Q: What does r2SCAN+rVV10 give for Rb6Au2Se (R-3m, #166)?
A: The theoretical bandgap energy is 0.0 eV.

Q: What does DFT-HSE06 give for Sr3Co2O6 (C2/m, #12)?
A: The theoretical bandgap energy is 2.5 eV.

Task: estimate the DFT-HSE06 result for Rb2AsS3 (C2/m, #12).
Answer: theoretical bandgap energy 3.0 eV

Q: What does DFT-HSE06 give for CsBrF4 (Immm, #71)?
A: The theoretical bandgap energy is 5.1 eV.

Q: What does G0W0 with spin-orbit coupling give for Li5InCl8 (Cmmm, #65)?
A: The theoretical bandgap energy is 6.9 eV.

Task: estimate the DFT-HSE06 result for Li2Mo3S4 (P1, #1).
Answer: theoretical bandgap energy 2.2 eV

Task: estimate the DFT-HSE06 result for Ba2PCl (R-3m).
Answer: theoretical bandgap energy 1.9 eV

Q: What does DFT (LDA) give for ScAuGe (P63mc)?
A: The theoretical bandgap energy is 0.0 eV.

Q: What does DFT-HSE06 give for Ca(OH)Cl (P63mc, #186)?
A: The theoretical bandgap energy is 6.9 eV.

Q: What does DD-r2SCANH with spin-orbit coupling give for Ag4As2O5 (Pnna, #52)?
A: The theoretical bandgap energy is 3.5 eV.

Task: estimate the r2SCAN+rVV10 result for Bi2In2Te5 (P-3m1, #164).
Answer: theoretical bandgap energy 0.0 eV

Task: estimate the DFT-r2SCAN result for Nb3N2 (R-3c).
Answer: theoretical bandgap energy 0.0 eV

Q: What does DFT-HSE06 give for PdCr2O6 (Pnnm, #58)?
A: The theoretical bandgap energy is 2.2 eV.

Task: estimate the DFT-HSE06 result for Mn2In2O7 (Fd-3m, #227).
Answer: theoretical bandgap energy 2.6 eV

Q: What does DFT-HSE06 give for La2Zr2O7 pyrochlore?
A: The theoretical bandgap energy is 5.6 eV.

Task: estimate the DFT-HSE06 result for Mg4TeSe3 (Pmn21).
Answer: theoretical bandgap energy 3.5 eV

Q: What does DFT-HSE06 give for K2LiMnH6 (P-3m1)?
A: The theoretical bandgap energy is 2.8 eV.

Task: estimate the r2SCAN+rVV10 result for Mg4MnTe5 (I-4, #82).
Answer: theoretical bandgap energy 2.3 eV

Q: What does DFT-r2SCAN give for ScMg2Zn (I4/mmm)?
A: The theoretical bandgap energy is 0.0 eV.

Q: What does DFT-HSE06 give for BaGe7P12 (R-3, #148)?
A: The theoretical bandgap energy is 0.2 eV.
Experiment gives it a band gap of 1.6 eV (powder, diffuse reflectance).

Q: What does DFT-HSE06 give for Gd3TaO7 (Cmcm, #63)?
A: The theoretical bandgap energy is 4.8 eV.

Q: What does r2SCAN+rVV10 give for InBi (Fm-3m) (no spin)?
A: The theoretical bandgap energy is 0.0 eV.

Q: What does DFT-HSE06 give for CsMgAs (P4/nmm, #129)?
A: The theoretical bandgap energy is 1.8 eV.

Q: What does DFT-HSE06 give for In2TeS2 (Cc, #9)?
A: The theoretical bandgap energy is 1.0 eV.

Q: What does DFT-HSE06 give for Rb2SbF5 (Cmcm)?
A: The theoretical bandgap energy is 6.1 eV.

Q: What does DFT-HSE06 give for Er2O2S (P-3m1, #164) (remark: 4f levels left out)?
A: The theoretical bandgap energy is 4.1 eV.

Task: estimate the an optimally tuned hybrid with spin-orbit coupling result for B6As (R-3m, #166).
Answer: theoretical bandgap energy 3.6 eV
Measurements on it find a band gap of 3.37 eV (294 K, photoluminescence).

Q: What does DFT-r2SCAN give for BaCu2O2 (I41/amd, #141)?
A: The theoretical bandgap energy is 1.6 eV.

Q: What does DD-r2SCANH with spin-orbit coupling give for Si2Se (Cmcm, #63)?
A: The theoretical bandgap energy is 0.7 eV.

Q: What does DFT-HSE06 give for Bi6Cr2O15 (Ccc2, #37)?
A: The theoretical bandgap energy is 3.7 eV.

Task: estimate the HSE06+D3 result for Ho2S3 (Pnma, #62) (remark: 4f levels left out).
Answer: theoretical bandgap energy 1.2 eV
When Ho2S3 (monoclinic, P21/m) is measured, the band gap is 2.58 eV.

Q: What does DFT-HSE06 give for Ga3SiCN3 (Pmn21, #31)?
A: The theoretical bandgap energy is 3.5 eV.